| Formula | Space group | Case | Functional | Result | measured |
|---|---|---|---|---|---|
| cubic perovskite KMnCl3 | - | - | PET-OMat, harmonic (on a structure that the potential relaxed and DFT didn't) | lowest zone-center optical phonon frequency (MLIP, imaginary shown as negative) 50 cm-1; ML-potential frequency of the top Gamma-point phonon excluding the LO shift 215 cm-1; lowest cell-doubling zone-boundary phonon frequency (MLIP, imaginary modes shown as negative) -53 cm-1; frequency of the most unstable phonon mode with a machine-learned interatomic potential (negative, or 0 if all modes are stable) -53 cm-1; MLIP maximum phonon frequency 285 cm-1; MLIP frequency of the octahedral tilting mode (imaginary modes shown as negative) -53 cm-1 | - |
| Li2YBiI6 | P2_1/m, #11 | - | PET-MAD, harmonic (on a structure that the potential relaxed and DFT didn't) | lowest zone-center optical phonon frequency (MLIP, imaginary shown as negative) 17 cm-1; ML-potential frequency of the top Gamma-point phonon excluding the LO shift 313 cm-1; lowest cell-doubling zone-boundary phonon frequency (MLIP, imaginary modes shown as negative) 10 cm-1; frequency of the most unstable phonon mode with a machine-learned interatomic potential (negative, or 0 if all modes are stable) 0 cm-1; MLIP maximum phonon frequency 334 cm-1; average phonon frequency from a machine-learning interatomic potential 106 cm-1 | - |
| K2FeO3 | Cmcm, #63 | - | PET-OMat, harmonic (on a structure that the potential relaxed and DFT didn't) | lowest zone-center optical phonon frequency (MLIP, imaginary shown as negative) -157 cm-1; ML-potential frequency of the top Gamma-point phonon excluding the LO shift 605 cm-1; lowest cell-doubling zone-boundary phonon frequency (MLIP, imaginary modes shown as negative) -164 cm-1; frequency of the most unstable phonon mode with a machine-learned interatomic potential (negative, or 0 if all modes are stable) -164 cm-1; MLIP maximum phonon frequency 605 cm-1 | - |
| HfTaSe | P4/nmm, #129 | - | PET-MAD, harmonic (on a structure that the potential relaxed and DFT didn't) | lowest zone-center optical phonon frequency (MLIP, imaginary shown as negative) 48 cm-1; ML-potential frequency of the top Gamma-point phonon excluding the LO shift 185 cm-1; lowest cell-doubling zone-boundary phonon frequency (MLIP, imaginary modes shown as negative) 12 cm-1; frequency of the most unstable phonon mode with a machine-learned interatomic potential (negative, or 0 if all modes are stable) 0 cm-1; MLIP maximum phonon frequency 189 cm-1; average phonon frequency from a machine-learning interatomic potential 122 cm-1 | - |
| Hg2ReO4(OH) | P-1, #2 | - | PET-MAD, harmonic (on a structure that the potential relaxed and DFT didn't) | lowest zone-center optical phonon frequency (MLIP, imaginary shown as negative) 32 cm-1; ML-potential frequency of the top Gamma-point phonon excluding the LO shift 3512 cm-1; lowest cell-doubling zone-boundary phonon frequency (MLIP, imaginary modes shown as negative) -12 cm-1; frequency of the most unstable phonon mode with a machine-learned interatomic potential (negative, or 0 if all modes are stable) -12 cm-1; MLIP maximum phonon frequency 3525 cm-1 | - |
| NaBaVO4 | P3m1, #156 | - | a learned potential, harmonic, on a structure that the potential relaxed and DFT didn't | lowest zone-center optical phonon frequency (MLIP, imaginary shown as negative) -118 cm-1; ML-potential frequency of the top Gamma-point phonon excluding the LO shift 906 cm-1; lowest cell-doubling zone-boundary phonon frequency (MLIP, imaginary modes shown as negative) -118 cm-1; frequency of the most unstable phonon mode with a machine-learned interatomic potential (negative, or 0 if all modes are stable) -118 cm-1; MLIP maximum phonon frequency 974 cm-1 | - |
| HfRhGe | P-62m | - | PET-MAD, harmonic (on a structure that the potential relaxed and DFT didn't) | lowest zone-center optical phonon frequency (MLIP, imaginary shown as negative) -18 cm-1; ML-potential frequency of the top Gamma-point phonon excluding the LO shift 249 cm-1; lowest cell-doubling zone-boundary phonon frequency (MLIP, imaginary modes shown as negative) 22 cm-1; frequency of the most unstable phonon mode with a machine-learned interatomic potential (negative, or 0 if all modes are stable) -18 cm-1; MLIP maximum phonon frequency 254 cm-1 | - |
| SrAgAs | P6_3/mmc, #194 | element: Sr | a learned potential, harmonic, on a structure that the potential relaxed and DFT didn't | lowest zone-center optical phonon frequency (MLIP, imaginary shown as negative) 57 cm-1; ML-potential frequency of the top Gamma-point phonon excluding the LO shift 187 cm-1; lowest cell-doubling zone-boundary phonon frequency (MLIP, imaginary modes shown as negative) 44 cm-1; frequency of the most unstable phonon mode with a machine-learned interatomic potential (negative, or 0 if all modes are stable) 0 cm-1; MLIP maximum phonon frequency 217 cm-1; average phonon frequency from a machine-learning interatomic potential 117 cm-1 | - |
| Tl3TaSe6 | C2, #5 | - | PET-MAD, harmonic (on a structure that the potential relaxed and DFT didn't) | lowest zone-center optical phonon frequency (MLIP, imaginary shown as negative) 18 cm-1; ML-potential frequency of the top Gamma-point phonon excluding the LO shift 291 cm-1; lowest cell-doubling zone-boundary phonon frequency (MLIP, imaginary modes shown as negative) -11 cm-1; frequency of the most unstable phonon mode with a machine-learned interatomic potential (negative, or 0 if all modes are stable) -11 cm-1; MLIP maximum phonon frequency 293 cm-1 | - |
| NaMgF3 | Im-3, #204 | - | a learned potential, harmonic, on a structure that the potential relaxed and DFT didn't | lowest zone-center optical phonon frequency (MLIP, imaginary shown as negative) -35 cm-1; ML-potential frequency of the top Gamma-point phonon excluding the LO shift 512 cm-1; lowest cell-doubling zone-boundary phonon frequency (MLIP, imaginary modes shown as negative) -49 cm-1; frequency of the most unstable phonon mode with a machine-learned interatomic potential (negative, or 0 if all modes are stable) -49 cm-1; MLIP maximum phonon frequency 613 cm-1 | - |
| TlAuS2 | Pnnm, #58 | - | a learned potential, harmonic, on a structure that the potential relaxed and DFT didn't | lowest zone-center optical phonon frequency (MLIP, imaginary shown as negative) -18 cm-1; ML-potential frequency of the top Gamma-point phonon excluding the LO shift 337 cm-1; lowest cell-doubling zone-boundary phonon frequency (MLIP, imaginary modes shown as negative) -10 cm-1; frequency of the most unstable phonon mode with a machine-learned interatomic potential (negative, or 0 if all modes are stable) -18 cm-1; MLIP maximum phonon frequency 365 cm-1 | - |
| NaPaO3 | Im-3, #204 | element: Na | PET-OMat, harmonic (on a structure that the potential relaxed and DFT didn't) | lowest zone-center optical phonon frequency (MLIP, imaginary shown as negative) 17 cm-1; ML-potential frequency of the top Gamma-point phonon excluding the LO shift 743 cm-1; lowest cell-doubling zone-boundary phonon frequency (MLIP, imaginary modes shown as negative) 21 cm-1; frequency of the most unstable phonon mode with a machine-learned interatomic potential (negative, or 0 if all modes are stable) 0 cm-1; MLIP maximum phonon frequency 774 cm-1; average phonon frequency from a machine-learning interatomic potential 249 cm-1 | - |
| Zr15O2 | P-3, #147 | - | PET-MAD, harmonic (on a structure that the potential relaxed and DFT didn't) | lowest zone-center optical phonon frequency (MLIP, imaginary shown as negative) 42 cm-1; ML-potential frequency of the top Gamma-point phonon excluding the LO shift 385 cm-1; lowest cell-doubling zone-boundary phonon frequency (MLIP, imaginary modes shown as negative) 16 cm-1; frequency of the most unstable phonon mode with a machine-learned interatomic potential (negative, or 0 if all modes are stable) 0 cm-1; MLIP maximum phonon frequency 385 cm-1; average phonon frequency from a machine-learning interatomic potential 161 cm-1 | - |
| Ba3Fe2TeO9 | P-3m1 | element: Fe | PET-OMat, harmonic, on a structure that the potential relaxed and DFT didn't | lowest zone-center optical phonon frequency (MLIP, imaginary shown as negative) 90 cm-1; ML-potential frequency of the top Gamma-point phonon excluding the LO shift 700 cm-1; lowest cell-doubling zone-boundary phonon frequency (MLIP, imaginary modes shown as negative) 49 cm-1; frequency of the most unstable phonon mode with a machine-learned interatomic potential (negative, or 0 if all modes are stable) 0 cm-1; MLIP maximum phonon frequency 703 cm-1; average phonon frequency from a machine-learning interatomic potential 282 cm-1 | - |
| Al2TeS2 | I4_1md, #109 | - | a learned potential, harmonic, on a structure that the potential relaxed and DFT didn't | lowest zone-center optical phonon frequency (MLIP, imaginary shown as negative) 60 cm-1; ML-potential frequency of the top Gamma-point phonon excluding the LO shift 491 cm-1; lowest cell-doubling zone-boundary phonon frequency (MLIP, imaginary modes shown as negative) 41 cm-1; frequency of the most unstable phonon mode with a machine-learned interatomic potential (negative, or 0 if all modes are stable) 0 cm-1; MLIP maximum phonon frequency 512 cm-1; average phonon frequency from a machine-learning interatomic potential 255 cm-1 | - |
| LuNi4P2 | P42/mnm | - | PET-MAD, harmonic (on a structure that the potential relaxed and DFT didn't) | lowest zone-center optical phonon frequency (MLIP, imaginary shown as negative) 88 cm-1; ML-potential frequency of the top Gamma-point phonon excluding the LO shift 332 cm-1; lowest cell-doubling zone-boundary phonon frequency (MLIP, imaginary modes shown as negative) 65 cm-1; frequency of the most unstable phonon mode with a machine-learned interatomic potential (negative, or 0 if all modes are stable) 0 cm-1; MLIP maximum phonon frequency 357 cm-1; average phonon frequency from a machine-learning interatomic potential 198 cm-1 | - |
| ZrHgZn | P63/mmc | - | PET-MAD, harmonic, on a structure that the potential relaxed and DFT didn't | lowest zone-center optical phonon frequency (MLIP, imaginary shown as negative) -33 cm-1; ML-potential frequency of the top Gamma-point phonon excluding the LO shift 199 cm-1; lowest cell-doubling zone-boundary phonon frequency (MLIP, imaginary modes shown as negative) 16 cm-1; frequency of the most unstable phonon mode with a machine-learned interatomic potential (negative, or 0 if all modes are stable) -33 cm-1; MLIP maximum phonon frequency 218 cm-1 | - |
| Ni3Tl2S2 | R-3m | element: Ni | PET-OMAD, harmonic (on a structure that the potential relaxed and DFT didn't) | lowest zone-center optical phonon frequency (MLIP, imaginary shown as negative) 57 cm-1; ML-potential frequency of the top Gamma-point phonon excluding the LO shift 394 cm-1; lowest cell-doubling zone-boundary phonon frequency (MLIP, imaginary modes shown as negative) 42 cm-1; frequency of the most unstable phonon mode with a machine-learned interatomic potential (negative, or 0 if all modes are stable) 0 cm-1; MLIP maximum phonon frequency 397 cm-1; average phonon frequency from a machine-learning interatomic potential 174 cm-1 | - |
| Cd3Fe(SO4)4 | Pm, #6 | element: Fe | PET-OMat, harmonic (on a structure that the potential relaxed and DFT didn't) | lowest zone-center optical phonon frequency (MLIP, imaginary shown as negative) 45 cm-1; ML-potential frequency of the top Gamma-point phonon excluding the LO shift 1133 cm-1; lowest cell-doubling zone-boundary phonon frequency (MLIP, imaginary modes shown as negative) 41 cm-1; frequency of the most unstable phonon mode with a machine-learned interatomic potential (negative, or 0 if all modes are stable) 0 cm-1; MLIP maximum phonon frequency 1181 cm-1; average phonon frequency from a machine-learning interatomic potential 444 cm-1 | - |
| Ba2TaMoO6 | Fm-3m, #225 | element: Mo | PET-OMat, harmonic (on a structure that the potential relaxed and DFT didn't) | lowest zone-center optical phonon frequency (MLIP, imaginary shown as negative) 92 cm-1; ML-potential frequency of the top Gamma-point phonon excluding the LO shift 798 cm-1; lowest cell-doubling zone-boundary phonon frequency (MLIP, imaginary modes shown as negative) 79 cm-1; frequency of the most unstable phonon mode with a machine-learned interatomic potential (negative, or 0 if all modes are stable) 0 cm-1; MLIP maximum phonon frequency 805 cm-1; average phonon frequency from a machine-learning interatomic potential 291 cm-1 | - |
| Ba3Ge2O7 | C2, #5 | - | PET-MAD, harmonic (on a structure that the potential relaxed and DFT didn't) | lowest zone-center optical phonon frequency (MLIP, imaginary shown as negative) 73 cm-1; ML-potential frequency of the top Gamma-point phonon excluding the LO shift 790 cm-1; lowest cell-doubling zone-boundary phonon frequency (MLIP, imaginary modes shown as negative) 23 cm-1; frequency of the most unstable phonon mode with a machine-learned interatomic potential (negative, or 0 if all modes are stable) 0 cm-1; MLIP maximum phonon frequency 805 cm-1; average phonon frequency from a machine-learning interatomic potential 297 cm-1 | - |
| TlSr2PoO6 | P2_1/c, #14 | - | PET-MAD, harmonic (on a structure that the potential relaxed and DFT didn't) | lowest zone-center optical phonon frequency (MLIP, imaginary shown as negative) 38 cm-1; ML-potential frequency of the top Gamma-point phonon excluding the LO shift 584 cm-1; lowest cell-doubling zone-boundary phonon frequency (MLIP, imaginary modes shown as negative) 45 cm-1; frequency of the most unstable phonon mode with a machine-learned interatomic potential (negative, or 0 if all modes are stable) 0 cm-1; MLIP maximum phonon frequency 587 cm-1; average phonon frequency from a machine-learning interatomic potential 244 cm-1 | - |
| Ag4P2O7 | Fmm2, #42 | - | PET-MAD, harmonic (on a structure that the potential relaxed and DFT didn't) | lowest zone-center optical phonon frequency (MLIP, imaginary shown as negative) -7 cm-1; ML-potential frequency of the top Gamma-point phonon excluding the LO shift 1039 cm-1; lowest cell-doubling zone-boundary phonon frequency (MLIP, imaginary modes shown as negative) -19 cm-1; frequency of the most unstable phonon mode with a machine-learned interatomic potential (negative, or 0 if all modes are stable) -19 cm-1; MLIP maximum phonon frequency 1091 cm-1 | - |
| Cs2HgCl4 | Ama2 | - | PET-MAD, harmonic, on a structure that the potential relaxed and DFT didn't | lowest zone-center optical phonon frequency (MLIP, imaginary shown as negative) 20 cm-1; ML-potential frequency of the top Gamma-point phonon excluding the LO shift 241 cm-1; lowest cell-doubling zone-boundary phonon frequency (MLIP, imaginary modes shown as negative) 5 cm-1; frequency of the most unstable phonon mode with a machine-learned interatomic potential (negative, or 0 if all modes are stable) 0 cm-1; MLIP maximum phonon frequency 244 cm-1; average phonon frequency from a machine-learning interatomic potential 96 cm-1 | - |
| LaCoO3 | P-1, #2 | - | PET-OMat, harmonic, on a structure that the potential relaxed and DFT didn't | lowest zone-center optical phonon frequency (MLIP, imaginary shown as negative) 80 cm-1; ML-potential frequency of the top Gamma-point phonon excluding the LO shift 507 cm-1; lowest cell-doubling zone-boundary phonon frequency (MLIP, imaginary modes shown as negative) 70 cm-1; frequency of the most unstable phonon mode with a machine-learned interatomic potential (negative, or 0 if all modes are stable) 0 cm-1; MLIP maximum phonon frequency 507 cm-1; average phonon frequency from a machine-learning interatomic potential 271 cm-1 | LaCoO3 (R-3c): highest zone-centre phonon = 677 cm⁻¹ (Raman) |
| NdC4SeI | Pm, #6 | - | a learned potential, harmonic, on a structure that the potential relaxed and DFT didn't | lowest zone-center optical phonon frequency (MLIP, imaginary shown as negative) 8 cm-1; ML-potential frequency of the top Gamma-point phonon excluding the LO shift 1654 cm-1; lowest cell-doubling zone-boundary phonon frequency (MLIP, imaginary modes shown as negative) 3 cm-1; frequency of the most unstable phonon mode with a machine-learned interatomic potential (negative, or 0 if all modes are stable) 0 cm-1; MLIP maximum phonon frequency 1686 cm-1; average phonon frequency from a machine-learning interatomic potential 585 cm-1 | - |
| Ba2BiF | Cmcm, #63 | - | PET-MAD, harmonic (on a structure that the potential relaxed and DFT didn't) | lowest zone-center optical phonon frequency (MLIP, imaginary shown as negative) 40 cm-1; ML-potential frequency of the top Gamma-point phonon excluding the LO shift 254 cm-1; lowest cell-doubling zone-boundary phonon frequency (MLIP, imaginary modes shown as negative) 21 cm-1; frequency of the most unstable phonon mode with a machine-learned interatomic potential (negative, or 0 if all modes are stable) 0 cm-1; MLIP maximum phonon frequency 277 cm-1; average phonon frequency from a machine-learning interatomic potential 112 cm-1 | - |
| K3Au4 | R-3m | - | a learned potential, harmonic, on a structure that the potential relaxed and DFT didn't | lowest zone-center optical phonon frequency (MLIP, imaginary shown as negative) 18 cm-1; ML-potential frequency of the top Gamma-point phonon excluding the LO shift 193 cm-1; lowest cell-doubling zone-boundary phonon frequency (MLIP, imaginary modes shown as negative) 8 cm-1; frequency of the most unstable phonon mode with a machine-learned interatomic potential (negative, or 0 if all modes are stable) 0 cm-1; MLIP maximum phonon frequency 193 cm-1; average phonon frequency from a machine-learning interatomic potential 93 cm-1 | - |
| RhPt2Al2 | I4/mmm | - | PET-MAD, harmonic, on a structure that the potential relaxed and DFT didn't | lowest zone-center optical phonon frequency (MLIP, imaginary shown as negative) 55 cm-1; ML-potential frequency of the top Gamma-point phonon excluding the LO shift 368 cm-1; lowest cell-doubling zone-boundary phonon frequency (MLIP, imaginary modes shown as negative) 34 cm-1; frequency of the most unstable phonon mode with a machine-learned interatomic potential (negative, or 0 if all modes are stable) 0 cm-1; MLIP maximum phonon frequency 399 cm-1; average phonon frequency from a machine-learning interatomic potential 192 cm-1 | - |
| Cs2RbHgF5 | Ima2, #46 | element: Rb | a learned potential, harmonic, on a structure that the potential relaxed and DFT didn't | lowest zone-center optical phonon frequency (MLIP, imaginary shown as negative) 40 cm-1; ML-potential frequency of the top Gamma-point phonon excluding the LO shift 497 cm-1; lowest cell-doubling zone-boundary phonon frequency (MLIP, imaginary modes shown as negative) -32 cm-1; frequency of the most unstable phonon mode with a machine-learned interatomic potential (negative, or 0 if all modes are stable) -32 cm-1; MLIP maximum phonon frequency 497 cm-1 | - |